zinc-blende AlP (F-43m) (at 3 GPa) was studied in PET-MAD-S 1.6 (machine-learned potential), where its mean κ_lat (T = 300 K) equals 127.2 W m⁻¹ K⁻¹ and its mean κ_lat of the monoisotopic crystal at room temperature equals 127.2 W m⁻¹ K⁻¹. When AlP (F-43m) at ambient pressure is measured, the thermal conductivity is 0.9 W/(cm K) (300 K).
Within PET-OMat-S (machine-learned potential), MgCd2S3 (I-4m2) is found to have a mean κ_lat (T = 300 K) of 9.695 W m⁻¹ K⁻¹, a κ_L perpendicular to c at room temperature of 10.58 W m⁻¹ K⁻¹ and a mean κ_lat of the monoisotopic crystal at room temperature of 9.964 W m⁻¹ K⁻¹.
Within PET-OMAD-S (machine-learned potential), MgZnO2 (P3m1) (+1.5% uniaxial strain along [0001]) is found to have a mean κ_lat (T = 300 K) of 40.47 W m⁻¹ K⁻¹, a κ_L perpendicular to c at room temperature of 43.79 W m⁻¹ K⁻¹, a lattice thermal conductivity in the c direction at room temperature of 33.83 W m⁻¹ K⁻¹ and a mean κ_lat of the monoisotopic crystal at room temperature of 43.88 W m⁻¹ K⁻¹.
Within PET-MAD-S 1.6 (machine-learned potential), Al₂GaP₃ (I-4m2, No. 119) is found to have a mean κ_lat (T = 300 K) of 46.69 W m⁻¹ K⁻¹, a κ_L perpendicular to c at room temperature of 53.32 W m⁻¹ K⁻¹ and a mean κ_lat of the monoisotopic crystal at room temperature of 47.73 W m⁻¹ K⁻¹.
B3 ZnO was studied in PET-MAD-S 1.6+D3(BJ) (machine-learned potential), where its mean κ_lat (T = 300 K) equals 64.35 W m⁻¹ K⁻¹ and its mean κ_lat of the monoisotopic crystal at room temperature equals 73.34 W m⁻¹ K⁻¹. Measurements on ZnO (P63mc) find a thermal conductivity of 54 W/(m K) (300 K, handbook value).
Zn₂CaP₂ (P-3m1, No. 164) (-3% [0001] uniaxial strain) was studied in PET-OMat-S (machine-learned potential), where its mean κ_lat (T = 300 K) equals 5.946 W m⁻¹ K⁻¹, its κ_L perpendicular to c at room temperature equals 6.367 W m⁻¹ K⁻¹, its lattice thermal conductivity in the c direction at room temperature equals 5.105 W m⁻¹ K⁻¹ and its mean κ_lat of the monoisotopic crystal at room temperature equals 6.128 W m⁻¹ K⁻¹. In the lab, unstrained Zn2CaP2 (P-3m1) shows a thermal conductivity of 3.3 W/(m K) (295 K, experimental lattice thermal conductivity).
AlBAs2 (P-4m2) was studied in PET-OMat-S (machine-learned potential), where its mean κ_lat (T = 300 K) equals 75.77 W m⁻¹ K⁻¹, its κ_L perpendicular to c at room temperature equals 79.19 W m⁻¹ K⁻¹, its lattice thermal conductivity in the c direction at room temperature equals 68.92 W m⁻¹ K⁻¹ and its mean κ_lat of the monoisotopic crystal at room temperature equals 76.75 W m⁻¹ K⁻¹.
Within PET-OMat-S (machine-learned potential), ScGaN2 (R-3m) is found to have a mean κ_lat (T = 300 K) of 8.125 W m⁻¹ K⁻¹, a κ_L perpendicular to c at room temperature of 8.519 W m⁻¹ K⁻¹, a lattice thermal conductivity in the c direction at room temperature of 7.339 W m⁻¹ K⁻¹ and a mean κ_lat of the monoisotopic crystal at room temperature of 8.155 W m⁻¹ K⁻¹.
rock-salt SrTe (Fm-3m, No. 225) (P = 1 GPa) was studied in DFT (PBEsol), where its mean κ_lat (T = 300 K) equals 10.91 W m⁻¹ K⁻¹ and its mean κ_lat of the monoisotopic crystal at room temperature equals 11.26 W m⁻¹ K⁻¹.
Within PET-MAD-S 1.6 (machine-learned potential), GaBAs₂ (P-4m2, No. 115) (biaxially strained by +2% in the (001) plane) is found to have a mean κ_lat (T = 300 K) of 55.64 W m⁻¹ K⁻¹, a κ_L perpendicular to c at room temperature of 61.11 W m⁻¹ K⁻¹, a lattice thermal conductivity in the c direction at room temperature of 44.68 W m⁻¹ K⁻¹ and a mean κ_lat of the monoisotopic crystal at room temperature of 58.84 W m⁻¹ K⁻¹.
Within DFT (PBEsol), perovskite TaKO₃ (P = 15 GPa) (remark: doubtful) is found to have a mean κ_lat (T = 300 K) of 18.75 W m⁻¹ K⁻¹ and a mean κ_lat of the monoisotopic crystal at room temperature of 18.84 W m⁻¹ K⁻¹. Experiment gives TaKO3 (Pm-3m) at ambient pressure a thermal conductivity of 13.1 W/(m K) (300 K).
Within PET-MAD-S 1.6 (machine-learned potential), ZnBeS₂ (R3m, No. 160) (+0.5% [0001] uniaxial strain) is found to have a mean κ_lat (T = 300 K) of 28.38 W m⁻¹ K⁻¹, a κ_L perpendicular to c at room temperature of 30.31 W m⁻¹ K⁻¹, a lattice thermal conductivity in the c direction at room temperature of 24.51 W m⁻¹ K⁻¹ and a mean κ_lat of the monoisotopic crystal at room temperature of 30.64 W m⁻¹ K⁻¹.
cassiterite (SnO₂) (biaxially strained by +3% in the (001) plane) was studied in PET-MAD-S 1.6 (machine-learned potential), where its mean κ_lat (T = 300 K) equals 36.74 W m⁻¹ K⁻¹, its κ_L perpendicular to c at room temperature equals 26.94 W m⁻¹ K⁻¹, its lattice thermal conductivity in the c direction at room temperature equals 56.35 W m⁻¹ K⁻¹ and its mean κ_lat of the monoisotopic crystal at room temperature equals 38.83 W m⁻¹ K⁻¹. As measured, unstrained SnO2 (P42/mnm) has a thermal conductivity of 30.3 W/(m K) (ceramic, 311 K, 98% SnO2, bulk density 6.62 g/cm3). As measured, unstrained SnO2 (rutile, P42/mnm) has a thermal conductivity of 55 W/(m K) (in the basal plane). As measured, unstrained SnO2 (tetragonal, P42/mnm) has a thermal conductivity of 51.4 W/(m K) (single crystal, along c, 298 K, laser flash).
marcasite-type OsAs₂ was studied in PET-OMAD-S (machine-learned potential), where its mean κ_lat (T = 300 K) equals 24.07 W m⁻¹ K⁻¹ and its mean κ_lat of the monoisotopic crystal at room temperature equals 24.33 W m⁻¹ K⁻¹.
TlRbO₂ (R-3m, No. 166) was studied in PET-MAD-S 1.6 (machine-learned potential), where its mean κ_lat (T = 300 K) equals 4.212 W m⁻¹ K⁻¹, its κ_L perpendicular to c at room temperature equals 4.658 W m⁻¹ K⁻¹, its lattice thermal conductivity in the c direction at room temperature equals 3.319 W m⁻¹ K⁻¹ and its mean κ_lat of the monoisotopic crystal at room temperature equals 4.229 W m⁻¹ K⁻¹.
delafossite ScCuO2 (R-3m) (+2% biaxial strain in the (10-10) plane) was studied in DFT (PBEsol) (remark: doubtful), where its mean κ_lat (T = 300 K) equals 19.38 W m⁻¹ K⁻¹, its lattice thermal conductivity in the c direction at room temperature equals 27.29 W m⁻¹ K⁻¹ and its mean κ_lat of the monoisotopic crystal at room temperature equals 19.74 W m⁻¹ K⁻¹.